Simulation summary

FeNi<sub>4</sub>Zn<sub>3</sub> [No. 123] by HSE -> DOS near E<sub>F</sub> (about ±0.4 eV) 0.261 states/eV per atom, degree of spin polarisation around E<sub>F</sub> -4.54 %, largest on-site spin moment 3.404 μ_B
MgLaGa<sub>2</sub>Al [No. 119] by GGA-PBEsol -> calculated E<sub>gap</sub> 0.00 eV
(10-11) KSnF<sub>3</sub> surface [No. 148], thickness t = 5.3 Å by GGA-PBEsol -> calculated E<sub>gap</sub> 3.71 eV
Pd<sub>4</sub>SiP [No. 141] by GGA-PBEsol (remark: without LO-TO splitting) -> highest optical phonon frequency at Γ 348 cm⁻¹
La<sub>9</sub>In<sub>3</sub>N<sub>2</sub> [No. 164], O substitutional on N (O<sub>N</sub>), 1 in every 4 substituted by DFT-LDA (remark: doubtful: it includes the strain energy of another functional's geometry) -> substitution energy E<sub>sub</sub> -2.62 eV
TaNb2Mo9 [Immm] by r²SCAN -> volumetric mass density 10.56 g cm⁻³, average nearest-neighbour interatomic distance 2.753 Å, lattice constant a 4.498 Å, unit-cell parameter b 6.369 Å, lattice constant c 13.50 Å, average distance between Nb and its 8 nearest neighbours 2.755 Å
AuTeH [No. 2] by DFT-LDA -> DOS near E<sub>F</sub> (about ±0.4 eV) 0.143 states/eV per atom
Cd<sub>2</sub>ZnSe<sub>3</sub> [No. 157], S substitutional on Se (S<sub>Se</sub>) (next to 3 Cd and 1 Zn), 1 in every 18 substituted by PET-OMat-S (machine-learned potential) -> substitution energy E<sub>sub</sub> -0.12 eV
coesite (SiO2) [C2/c] by SevenNet-l3i5+D3(BJ) (machine-learned potential) -> V/N 11.6 Å^3/atom [measured: volume = 11.39 Å³/atom (diffraction)]
ordered In<sub>0.5</sub>Ga<sub>0.5</sub>Te, sheet by r2SCAN+rVV10 (remark: doubtful) -> valence band maximum below the vacuum level 5.65 eV
FrICl2 [R-3m] by rVV10 -> calculated E<sub>gap</sub> 2.24 eV
CaIrGa<sub>4</sub> [No. 51] by GGA-PBEsol -> Debye temperature from elastic wave velocities 312.0 K
CaThI<sub>6</sub> [No. 12] by MACE-MPA-0+D3(BJ) (machine-learned potential) -> compression modulus 14 GPa
La<sub>2</sub>HfZrO<sub>7</sub> [No. 74], neutral vacancy on the O sublattice (V<sub>O</sub>) (next to 1 Hf and 1 Zr), 44-atom supercell by GGA-PBEsol -> calculated largest spacing between adjacent energy levels near the Fermi level 2.642 eV, calculated HOMO-LUMO energy gap ΔE<sub>HL</sub> 0.876 eV
VCo<sub>2</sub>Pt [No. 123] by r2SCAN+rVV10 (remark: doubtful) -> DOS near E<sub>F</sub> (about ±0.4 eV) 0.688 states/eV per atom, degree of spin polarisation around E<sub>F</sub> -76.39 %, largest on-site spin moment 1.621 μ_B
ZrIrCu [Cmcm] by r2SCAN+SOC -> calculated E<sub>gap</sub> 0.00 eV
(010) Pd<sub>6</sub>AgZn<sub>2</sub> surface [No. 69], thickness t = 10.9 Å by SOGGA -> specific surface energy 1.96 J/m2
Rb<sub>2</sub>ZnP<sub>2</sub>Se<sub>6</sub> [No. 2], Cl substitutional on Se (Cl<sub>Se</sub>) (site 5 of 6), 1 in every 24 substituted by DFT-LDA (remark: doubtful: it includes the strain energy of another functional's geometry) -> substitution energy E<sub>sub</sub> -0.30 eV
Ta<sub>3</sub>W<sub>2</sub>Mo [No. 65], neutral Ta-on-W antisite defect (Ta<sub>W</sub>) (site 2 of 3), 36-atom supercell by N12 -> DOS near E<sub>F</sub> (about ±0.4 eV) 0.802 states/eV per atom
W<sub>2</sub>TiMoTe<sub>8</sub> [No. 1] by r2SCAN+rVV10 -> lattice constant a 3.574 Å, unit-cell parameter b 6.227 Å, lattice constant c 14.50 Å
FrCrN<sub>2</sub> [No. 227], Mn substitutional on Cr (Mn<sub>Cr</sub>), 1 in every 8 substituted by rMS-RPBEl -> DOS near E<sub>F</sub> (about ±0.4 eV) 0.392 states/eV per atom
(110) Nb<sub>4</sub>VMn<sub>5</sub> surface [No. 123], thickness t = 8.5 Å by r²SCAN (remark: doubtful) -> DOS near E<sub>F</sub> (about ±0.2 eV) 0.682 states/eV per atom, degree of spin polarisation around E<sub>F</sub> -5.72 %, largest on-site spin moment 3.162 μ_B
TaNbCo3Cu [Amm2], W substituting for Ta, 1 in 6 by r2SCAN+SOC -> DOS near E<sub>F</sub> (about ±0.4 eV) 1.230 states/eV per atom
(110) Ir<sub>3</sub>Pt surface [No. 123], thickness t = 9.6 Å by SG4 -> work function 5.51 eV
(001) Au<sub>2</sub>Ag surface [No. 139], thickness t = 6.1 Å by DFT-LDA (remark: doubtful: it includes the strain energy of another functional's geometry) -> specific surface energy 1.28 J/m2
SiSn [P63mc], (11-20) surface, 8.4 Å film, hydrogen-capped by DFT-LDA -> electron affinity (EA) 3.28 eV
Mg14CrGa [P-6m2], neutral Mg vacancy (next to 2 Ga and 10 Mg), 32-atom cell, from the pure elements by r2SCAN+rVV10 (remark: doubtful: it includes the strain energy of another functional's geometry) -> formation energy 1.04 eV
(110) Hf<sub>3</sub>Zr<sub>2</sub>CN<sub>4</sub> surface [No. 139], thickness t = 6.8 Å by GGA-PBEsol (remark: doubtful) -> DOS near E<sub>F</sub> (about ±0.2 eV) 0.236 states/eV per atom
(100) Au<sub>3</sub>AgIn<sub>5</sub> surface [No. 119], thickness t = 4.6 Å by GGA-PBEsol -> specific surface energy 0.66 J/m2
ordered Mg<sub>0.5</sub>Zn<sub>0.5</sub>F [No. 166] by GGA-PBEsol -> calculated E<sub>gap</sub> 0.00 eV
A15 Nb3Sn [Pm-3n], Zn substituting for Sn, 1 in 8 by DFT-LDA (remark: doubtful: the average over energy may be far from the value at the Fermi level itself, and can even change the other way) -> DOS near E<sub>F</sub> (about ±0.4 eV) 1.224 states/eV per atom
GeBrAt [No. 156], Te substitutional on At (Te<sub>At</sub>), 1 in every 9 substituted by rev-vdW-DF2 -> substitution energy E<sub>sub</sub> 1.28 eV